Simulation summary

OFR2 gives hcp holmium (remark: 4f moments left out) a net magnetic moment μ of 0.00 Bohr magnetons per atom. Experiment gives it a saturation moment per atom of 10.34 μB (hcp, 0 K).

GGA-PBEsol gives γ-titanium monoaluminide a single-crystal elastic constant C33 of 176 GPa, a single-crystal elastic constant C44 of 120 GPa and a single-crystal elastic constant C66 of 40.3 GPa.

r2SCAN+rVV10 predicts that Sr₂CuO₂Cl₂ (SCOC) in I4/mmm has a mean atomic volume of 17.3 Å^3/atom. Experiment gives Sr2CuO2Cl2 (I4/mmm) a volume of 17.63 Å³/atom (diffraction).

an optimally tuned hybrid with spin-orbit coupling predicts that ZnB₁₂O₁₄(OH)₁₀ in P2₁/c (based on the r²SCAN-rVV10 crystal structure) has a calculated direct gap E_g^dir of 10.29 eV.

HSEsol gives UO (uranium(II) oxide) in Fm3̄m a mean atomic volume of 14.2 Å^3/atom. Experimentally, UO (Fm-3m) has a volume of 14.89 Å³/atom (diffraction).

DFT-LDA predicts that penroseite (nickel diselenide) has a mean atomic volume of 16.1 Å^3/atom. Experimentally, it has a volume of 17.67 Å³/atom (diffraction).

GGA-PBEsol gives tetragonal terbium orthophosphate (remark: 4f levels left out) a calculated bandgap energy of 6.00 eV.

PBE0 gives PbBi₂S₄ in Pnma (remark: it relaxed far from the starting structure) a bulk modulus of 28 GPa. In the lab, PbBi2S4 (Pnma) shows a bulk modulus of 51 GPa (galenobismutite, single crystal, third-order Birch-Murnaghan fit to 20.9 GPa, X-ray diffraction under pressure).

HSE gives claudetite I (diarsenic trioxide) (based on the r²SCAN-rVV10 crystal structure) a calculated bandgap energy of 5.02 eV. In experiments on it, the band gap is 4.0 eV (monoclinic).

BEEF-vdW predicts that LiNO₃ (lithium nitrate) in R3̄c has a length of lattice vector a of 4.779 Å and a c lattice constant of 15.671 Å. Measurements on it find a = 4.692, c = 15.22 Å.

HSE predicts that Ag2Nb(S2)(P2S6) in Pnma has a mean atomic volume of 22.0 Å^3/atom. Experimentally, it has a volume of 20.92 Å³/atom (diffraction).

revPBE+D3 predicts that MnSn₂ (manganese distannide) in I4/mcm has an E_f of -0.09 eV atom⁻¹. As measured, MnSn2 (I4/mcm) has a formation enthalpy of -0.0947 eV/atom (tetragonal, 298 K).

SCAN gives Ta4AlC3 in P63/mmc a single-crystal elastic constant C33 of 386 GPa, a single-crystal elastic constant C44 of 181 GPa and a single-crystal elastic constant C66 of 152 GPa.

RPBE predicts that V₅Ge₃ in I4/mcm has a spin moment at the V site of 0.00 μB.

HSE predicts that scheelite SrWO4 in I41/a has an ε_s of 8.9. Experimentally, it has a static permittivity of 8.6 (powder, microwave permittivity measurement).

r2SCAN+D4 predicts that Cs₂HgSe₂ in Pbam has a length of lattice vector a of 8.279 Å, a cell parameter along the b axis of 10.390 Å and a c lattice constant of 4.770 Å. Experimentally, it has a = 8.185, b = 10.33, c = 4.711 Å (100 K, diffraction, on the paper's own axes).